First-principles data

β-Co by revTPSS → density of states N(E) averaged over approximately E$_{F}$ ± 0.2 eV 1.081 states/eV per atom, mean carrier speed at the Fermi energy 4.011 10⁵ m/s, electron spin polarization in an energy window around E$_{F}$ -72.65 %, largest single-site spin moment (m$_{max}$) 1.653 Bohr magnetons; vs observed: Co (cubic close-packed (fcc), nanocrystalline, Fm-3m): ordered moment = 1.8 μB (film, 21.6 nm, for Co, 300 K, SQUID magnetometry)
AuCuO$_{2}$ in R$\bar{3}$m, using the LaCuO$_{2}$ cell parameters by r2SCAN → density of states N(E) averaged over approximately E$_{F}$ ± 0.2 eV 0.686 states/eV per atom, mean carrier speed at the Fermi energy 2.802 10⁵ m/s
Be2RuPt in P4/mmm, +1.2% shear strain between [100] and [001] by PBEsol → density of states N(E) averaged over approximately E$_{F}$ ± 0.2 eV 0.594 states/eV per atom, mean carrier speed at the Fermi energy 4.950 10⁵ m/s, E$_{strained}$ − E$_{unstrained}$ 0.539 meV atom⁻¹, τ 1.340 GPa
Au$_{2}$In in P6$_{3}$/mmc, at 5 gigapascals by r2SCAN → density of states N(E) averaged over approximately E$_{F}$ ± 0.2 eV 0.228 states/eV per atom
LiAg$_{2}$Sn in Fm$\bar{3}$m, using the LiPd$_{2}$Sn cell parameters by PBE → density of states N(E) averaged over approximately E$_{F}$ ± 0.2 eV 0.204 states/eV per atom, mean carrier speed at the Fermi energy 13.10 10⁵ m/s
InAuN2 in #166 by PBE → density of states N(E) averaged over approximately E$_{F}$ ± 0.2 eV 0.577 states/eV per atom, mean carrier speed at the Fermi energy 5.020 10⁵ m/s
Na$_{2}$BaNBr in P4/mmm, using the Na$_{2}$BaNI cell parameters by r2SCAN → density of states N(E) averaged over approximately E$_{F}$ ± 0.2 eV 0.291 states/eV per atom
WNbS$_{2}$Se$_{2}$ in P$\bar{6}$m2 by PBE → density of states N(E) averaged over approximately E$_{F}$ ± 0.2 eV 0.472 states/eV per atom
AgSn$_{2}$ in P6/mmm by LAK → density of states N(E) averaged over approximately E$_{F}$ ± 0.2 eV 0.382 states/eV per atom, mean carrier speed at the Fermi energy 9.773 10⁵ m/s
NbPtSe2Te2 in P2/m by vdW-DF2 → density of states N(E) averaged over approximately E$_{F}$ ± 0.2 eV 0.744 states/eV per atom
TaNbN2 in P3m1 by PBEsol → density of states N(E) averaged over approximately E$_{F}$ ± 0.2 eV 0.249 states/eV per atom, mean carrier speed at the Fermi energy 3.380 10⁵ m/s
HfZrCN in R3m, (10$\bar{1}$0) plane strained biaxially by -2.4% by PBEsol → density of states N(E) averaged over approximately E$_{F}$ ± 0.2 eV 0.240 states/eV per atom, mean carrier speed at the Fermi energy 8.558 10⁵ m/s, E$_{strained}$ − E$_{unstrained}$ 25.72 meV atom⁻¹, direction-averaged in-plane stress σ$_{ip}$ (positive for tension) -14.66 GPa